First-principles data

BaNiSn [P213] by optB86b-vdW (remark: doubtful: it includes the strain energy of another functional's geometry) => formation energy -0.51 eV per atom
ZrOsAs (10-10) surface [P-62m], 11.3 Å film by HSE06 => density of states within about 0.2 eV of the Fermi level 0.352 states/eV per atom
K2Li2SeTe [P4mm], P_{Te} center, 1 in 4 by r2SCAN => lattice constant a 4.606 Å, lattice constant c 7.496 Å, mean distance from the doped site to its 4 nearest neighbours 2.649 Å, change in volume per atom -2.577 %
TiTa3Nb2C3 [P3m1], neutral Va_{C} center (site 3 of 3), 36-atom cell, from the pure elements by PBEsol => formation energy 2.65 eV
ordered PbS0.4Se0.6 [Immm], neutral Va_{Pb} center (next to 2 S and 4 Se), 30-atom cell by r2SCAN => mean outward shift of the defect site's first shell of neighbours 0.088 Å, largest shift of a host atom 0.159 Å
MgInBi [Pnma] by PET-OMat-S (machine-learned potential) (remark: without LO-TO splitting) => highest zone-center phonon frequency 179 cm⁻¹
Ru3Ga [P63/mmc] by PBEsol+DMFT => largest lasting moment of a d shell in the paramagnet 0.299 μB, largest instantaneous moment of a d shell 1.586 μB, mass enhancement of the quasiparticles 1.377
TiAg3 [Fm-3m] by r2SCAN => lattice constant a 6.474 Å, density 9.095 g/cm³, mean distance to the nearest neighbour 2.803 Å, mean distance from Ag to its 8 nearest neighbours 2.803 Å
MgLa2Ir4Si3 [C222] by HSE06 => density of states within about 0.4 eV of the Fermi level 0.431 states/eV per atom
WAl5 [P6322], V substituting for Al (site 1 of 3), 1 in 40 by r2SCAN+SOC => density of states within about 0.4 eV of the Fermi level 0.245 states/eV per atom
Hf2GeSb [P63/mmc] by optB88-vdW => density of states within about 0.4 eV of the Fermi level 0.465 states/eV per atom
Cu3Sn [P63/mmc] by r2SCAN => density of states within about 0.4 eV of the Fermi level 0.253 states/eV per atom
Ti2Ag5 (1 1 0) surface [I4/mmm], 10.2 Å film by BEEF-vdW (remark: doubtful: it includes the strain energy of another functional's geometry) => surface energy 1.26 J/m²
TaSnSe2 (11-20) surface [P-6m2], 5.1 Å film by HSE06 (remark: doubtful) => density of states within about 0.2 eV of the Fermi level 0.545 states/eV per atom
TaFeSi [Pnma] by r2SCAN => lattice constant a 6.153 Å, lattice constant b 3.724 Å, lattice constant c 6.890 Å, density 11.14 g/cm³, mean distance to the nearest neighbour 2.397 Å, shortest distance between two atoms 2.277 Å [experiment: a = 6.158, b = 3.712, c = 7.086 Å (powder diffraction, on the paper's own axes)]
LiVSe2 [R3m], Sn_{V} center, 1 in 7 by r2SCAN => computed gap between filled and empty levels 0.127 eV
MnS6F2 [C2/m], 2D form, 1 layer by r2SCAN+rVV10 (remark: not the ground state) => largest spin moment on one atom 4.379 μB
Na4OI2 [I4/mmm], (100) surface, 4.6 Å film by r2SCAN => electron affinity 1.82 eV
Y3AlN (1 1 0) surface [Cmcm], 6.8 Å film by PBEsol => density of states within about 0.4 eV of the Fermi level 0.870 states/eV per atom
MnFe3PtPd [Pmm2] by PET-OMat-S (machine-learned potential) => volume 12.7 Å³ per atom
PdAgS4 [P2/c] by PBEsol => volume 18.6 Å³ per atom
Ba3NbFe2O9 [P-3m1], Rh substituting for Fe, 1 in 4 by WC => density of states within about 0.4 eV of the Fermi level 0.244 states/eV per atom, spin polarisation near the Fermi level -32.61 %, net spin moment of the cell 13.57 μB, largest spin moment on one atom 3.772 μB
In2Ga6Se7S [Cm], 2D form, 1 layer by rVV10 (remark: doubtful) => ionization potential 5.90 eV
TiAl12 [Im-3], (001) surface, 11.4 Å film by HSE06 => density of states within about 0.2 eV of the Fermi level 0.353 states/eV per atom
La2STe2 [Cmc21], Bi_{Te} center (10-fold site), 1 in 12 by TM => net spin moment of the cell 1 μB, largest spin moment on one atom 0.282 μB
In2CuMnS4 [I-42m], neutral S vacancy, 32-atom cell, from the pure elements by r2SCAN => formation energy 0.95 eV
wolframite-type gallium orthoniobate by HSE06 => formation energy -2.41 eV per atom
La6Al2O [Fm-3m], neutral Va_{La} center, 36-atom cell, from the pure elements by r2SCAN (remark: doubtful) => formation energy 1.14 eV
CsTeSe3 [P21/c] by r2SCAN+D3(BJ) => volume 33.9 Å³ per atom
Pt5Ni7 [C2/m] by PBEsol => net magnetic moment 0.52 μB per atom
Hf2Sn2S3Se5 [P3m1] by r2SCAN+D3(BJ) => computed widest gap near the Fermi level 0.718 eV, computed gap between filled and empty levels 0.718 eV
WAg (0 0 1) surface [Cmme], 9.3 Å film by EAM (force field) => surface energy 0.66 J/m²